{"formula": "trigonal Ba3Si6N2O12", "sg": "#147", "case": "uniaxial strain ε = +1% along [1-100]", "xc": "DFT-r2SCAN", "theoretical direct gap Eg,dir [eV]": 5.573}
{"formula": "orthorhombic Ti3SrBa2O9", "sg": "#38", "xc": "DFT-PBEsol", "electron effective mass [m0]": 0.64}
{"formula": "CdI2-type platinum diselenide", "case": "uniaxial strain ε = +2% along [0001]", "xc": "DFT-r2SCAN", "density of states within about 0.2 eV of the Fermi energy [states/eV per atom]": 0.188, "average electron speed at the Fermi level [10⁵ m/s]": 4.372}
{"formula": "thortveitite-type magnesium pyroarsenate", "case": "(010) biaxial strain, ε = +1.5%", "xc": "DFT-PBEsol", "ΔE vs. the undeformed cell [meV/atom]": 2.450, "mean biaxial stress (tension positive) [GPa]": 2.188}
{"formula": "4H-SnS2", "sg": "P63mc", "xc": "DFT (LDA)", "theoretical band gap [eV]": 0.9, "observed": "band gap = 2.22 eV (4-layer polytype, optical absorption)"}
{"formula": "Mg6GaSb", "sg": "P-6m2", "xc": "rev-vdW-DF2", "remark": "doubtful: it includes the strain energy of another functional's geometry", "formation energy [eV atom⁻¹]": -0.1}
{"formula": "B2 RuNb", "sg": "#221", "xc": "AM05", "mean atomic volume [Å^3/atom]": 15, "observed": "volume = 16.14 Å³/atom (diffraction)"}
{"formula": "monoclinic Ga2SrAs2", "sg": "#14", "xc": "DFT-PBEsol", "calculated density [g/cc]": 5.308, "mean nearest-neighbor separation [angstrom]": 2.614, "a [angstrom]": 7.242, "lattice parameter b [angstrom]": 9.720, "c [angstrom]": 7.454, "β (conventional cell) [°]": 116.0, "observed": "Ga2SrAs2 (monoclinic, P2/m): density = 5.175 g/cm³ (200 K, X-ray density)"}
{"formula": "MgCdZn4O6", "sg": "P3m1", "xc": "DFT-PBEsol", "mean atomic volume [Å^3/atom]": 13}
{"formula": "orthorhombic Mo2WTaP4", "sg": "#25", "xc": "DFT-PBEsol", "formation energy [eV atom⁻¹]": -0.7}
{"formula": "orthorhombic Cd4MgTe5", "sg": "#44", "case": "(010) biaxial strain, ε = +2.4%", "xc": "DFT-PBE", "mean atomic volume [Å^3/atom]": 37}
{"formula": "trigonal cadmium metaarsenate (CdAs2O6)", "sg": "#162", "case": "(0001) biaxial strain, ε = -0.75%", "xc": "DFT-PBE", "theoretical direct gap Eg,dir [eV]": 2.682}
{"formula": "cubic GaAlCo2", "sg": "#225", "case": "same cell size and shape as Co2MnGa", "xc": "DFT-PBEsol", "density of states within about 0.2 eV of the Fermi energy [states/eV per atom]": 0.568, "average electron speed at the Fermi level [10⁵ m/s]": 2.833, "GH [GPa]": 104.5, "VRH-averaged elastic modulus E [GPa]": 269.1, "C11 [GPa]": 295.4, "C12 [GPa]": 169.4}
{"formula": "trigonal Cu3NiRu2", "sg": "#164", "xc": "MACE-MPA-0 (machine-learned potential)", "remark": "without LO-TO splitting", "top zone-centre optical mode [cm^-1]": 234}
{"formula": "GaP", "sg": "R-3m", "xc": "PW91", "ΔE relative to the WZ phase [meV/atom]": 117.2}
{"formula": "Mn2FeCo3Ni6", "sg": "Pmm2", "case": "+1.6% biaxial strain in the (001) plane, other dimensions held", "xc": "DFT-PBE", "magnetization M [μB/atom]": 1.5}
{"formula": "L10 FeNi", "case": "at 6 GPa", "xc": "EAM (force field)", "mean atomic volume [Å^3/atom]": 10, "observed": "FeNi (P4/mmm) at ambient pressure: volume = 11.49 Å³/atom (diffraction)"}
{"formula": "SnSi7C8", "sg": "P3m1", "xc": "HSE06@PBE", "theoretical direct gap Eg,dir [eV]": 3.452}
{"formula": "orthorhombic VHfO4", "sg": "#65", "case": "(001) biaxial strain, ε = +3%", "xc": "CHGNet 0.3.0 (machine-learned potential)", "ΔE vs. the undeformed cell [meV/atom]": 18.17, "mean biaxial stress (tension positive) [GPa]": 7.979}
{"formula": "tausonite (strontium titanate)", "case": "uniaxial strain ε = -2.4% along [110]", "xc": "DFT-PBEsol", "remark": "without LO-TO splitting", "top zone-centre optical mode [cm^-1]": 569, "observed": "unstrained SrTiO3 (cubic perovskite, Pm-3m): highest zone-centre phonon = 546.1 cm⁻¹ (single crystal, 300 K, FTIR reflectivity)"}
{"formula": "orthorhombic In3GaSb4", "sg": "#38", "case": "uniaxial strain ε = +3.6% along [010]", "xc": "DFT-PBEsol", "ΔE vs. the undeformed cell [meV/atom]": 7.627, "uniaxial normal stress (compression negative) [GPa]": 1.974}
{"formula": "tetragonal zirconia (ZrO2)", "sg": "#137", "case": "(001) biaxial strain, ε = -1.6%", "xc": "DFT-PBEsol", "theoretical band gap [eV]": 4.1, "observed": "unstrained ZrO2 (tetragonal, P42/nmc): band gap = 5.8 eV"}
{"formula": "rhombohedral AlGa2InO6", "sg": "#146", "case": "(0001) biaxial strain, ε = -2.4%", "xc": "DFT-PBEsol", "static dielectric constant ε0": 13}
{"formula": "rhombohedral NbTaLi2O6", "sg": "#146", "xc": "HSE06@PBE", "theoretical band gap [eV]": 5.5}
{"formula": "orthorhombic iron carbide (Fe3C)", "sg": "#62", "xc": "DFT-r2SCAN", "density of states within about 0.4 eV of the Fermi energy [states/eV per atom]": 0.545, "electron spin polarization in an energy window around EF [%]": -32.22, "max. atomic spin moment ms [Bohr magnetons]": 2.199}
{"formula": "rhombohedral HgCdSeTe", "sg": "#160", "case": "(0001) biaxial strain, ε = +2%", "xc": "DFT-PBE", "a [angstrom]": 4.644, "c [angstrom]": 21.94, "calculated density [g/cc]": 6.316, "mean nearest-neighbor separation [angstrom]": 2.771, "smallest first-neighbour distance of selenium [angstrom]": 2.726, "d_max from Se to its first coordination shell [angstrom]": 2.777}
{"formula": "Zr", "sg": "Ibam", "xc": "MEAM (force field)", "energy relative to bcc [meV/atom]": 123.5}
{"formula": "alpha-calcium fluoride", "xc": "DFT-PBE", "a [angstrom]": 5.514, "calculated density [g/cc]": 3.093, "mean nearest-neighbor separation [angstrom]": 2.388, "smallest first-neighbour distance of calcium [angstrom]": 2.388, "d_max from Ca to its first coordination shell [angstrom]": 2.388, "observed": "a = 5.463 Å (cubic, 300 K), density = 3.18 g/cm³ (cubic, 293 K)"}
{"formula": "monoclinic Nb4Hf3C3N4", "sg": "#8", "case": "uniaxial strain ε = +0.5% along [010]", "xc": "DFT-PBEsol", "density of states within about 0.4 eV of the Fermi energy [states/eV per atom]": 0.334, "ΔE vs. the undeformed cell [meV/atom]": 0.348, "uniaxial normal stress (compression negative) [GPa]": 2.159}
{"formula": "α-cristobalite silica", "sg": "#92", "xc": "AM05", "formation energy [eV atom⁻¹]": -2.7, "observed": "formation enthalpy = -906.9 kJ/mol, or -3.1331 eV/atom (α-cristobalite, 298 K)"}
{"formula": "MoW2S5Se", "case": "two-dimensional crystal, uniaxially strained by -0.5% along a shortest lattice vector", "xc": "CHGNet 0.3.0 (machine-learned potential)", "ΔE vs. the undeformed cell [meV/atom]": 0.159, "σ2D (uniaxial, tensile positive) [N/m]": -0.342}
{"formula": "tetragonal SnTiBa2O6", "sg": "#123", "case": "same cell size and shape as Sr2TiSnO6", "xc": "DFT-PBE", "electron effective mass [m0]": 0.66}